DFT results

Formula & Symmetry & experiment & Functional & Volume per atom [Å3/atom] \\
\hline
Ba2CuTeO6 & C2/m & Ba2CuTeO6 (I4/m): volume 13.50 Å³/atom (diffraction) & r²SCAN+rVV10 & 14.0 \\